We ran r²SCAN+rVV10 on substitutional In on the Pb site (In_Pb) in Sr₄HgPb₂ [R3̄m] (on 1 of 8 sublattice sites) and found that its calculated electronic gap between occupied and empty levels is 0.000 eV.
We ran r²SCAN+SOC on NbWO₄ [I4₁md] and found that its average DOS within approximately ±0.4 eV of the Fermi level is 0.319 states/eV per atom.
We ran r²SCAN-L on a neutral Ta-site vacancy (V_Ta) (next to 2 Mo, 6 Ta and 6 W) in Ta₅W₅Mo₂ [C2/m] (36-atom cell, chemical potentials of the pure elements) (remark: doubtful: it includes the strain energy of another functional's geometry) and found that its formation energy E_f is 4.04 eV.
We ran DFT-LDA on a neutral Al-site vacancy (V_Al) (4-fold site) in ordered BaIn₂.₅Al₁.₅ [P4̄m2] (30-atom cell, chemical potentials of the pure elements) (remark: doubtful: it includes the strain energy of another functional's geometry) and found that its formation energy E_f is 0.84 eV.
We ran HSE06 hybrid DFT on Sc₄GaC₂Sb(112̄0) surface [P6̄m2] (5.0 Å thick) and found that its work function is 3.44 eV.
We ran HSE06 hybrid DFT on a neutral native Mg interstitial (Mgᵢ) in spinel magnesium scandium selenide (supercell size: 28 atoms) and found that its calculated maximum bandgap in the neighbourhood of the Fermi energy is 1.987 eV, its calculated electronic gap between occupied and empty levels is 0.000 eV and its highest spin moment of any atom is 0.000 Bohr magnetons. As measured, undoped MgSc2Se4 (Fd-3m) has a band gap of 2.3 eV (powder, optical absorption).
When substitutional Sb on the Cu site (Sb_Cu) in 2H-copper aluminum oxide (on 1 of 8 sublattice sites) is calculated with HSE06 hybrid DFT, the calculated electronic gap between occupied and empty levels is 0.000 eV.
We ran r2SCAN meta-GGA on Al substituting for Pt in Pt3In8Ga [Pm-3m] (1 in 6) and found that its average DOS within approximately ±0.4 eV of the Fermi level is 0.311 states/eV per atom.
When La3RuTe [C2/m] is calculated with DFT (PBEsol), the average DOS within approximately ±0.4 eV of the Fermi level is 0.721 states/eV per atom.
We ran HSE06 hybrid DFT on La₄CoNi₃O₁₀ [P1̄] and found that its calculated band gap is 2.81 eV.
When As substituting for Se in Ca2SeTe [P4/mmm] (10% As) is calculated with r²SCAN+D3(BJ)-ATM, the total spin moment per cell is 1 Bohr magnetons.
We ran DFT (PBEsol) on a neutral vanadium-on-Zn antisite in VPd₉Zn₂ [P4/mmm] (supercell size: 48 atoms) and found that its average DOS within approximately ±0.4 eV of the Fermi level is 0.837 states/eV per atom.
We ran HSE06 hybrid DFT on substitutional Au on the Ni site (Au_Ni) (next to 4 Ni and 8 Pt) in CrPt₄Ni₃ [C2/m] (on 1 of 12 sublattice sites) and found that its average DOS within approximately ±0.4 eV of the Fermi level is 0.286 states/eV per atom, its spin polarisation in the vicinity of the Fermi level is -12.45 %, its total spin moment per cell is 29.97 Bohr magnetons and its highest spin moment of any atom is 3.174 Bohr magnetons.
We ran r²SCAN+SOC on ordered Hf₃.₅Zr₀.₅SiC₂ [Cm] and found that its average DOS within approximately ±0.4 eV of the Fermi level is 0.382 states/eV per atom.
We ran HSE06 hybrid DFT on Sc₅Al₃ [I4/mmm] (remark: doubtful: it includes the strain energy of another functional's geometry) and found that its formation enthalpy is -0.38 eV/atom.
When substitutional Cu on the Au site (Cu_Au) in Hf₅Co₂Au [I4/mcm] (on 1 of 4 sublattice sites) is calculated with HISS, the average DOS within approximately ±0.4 eV of the Fermi level is 0.585 states/eV per atom.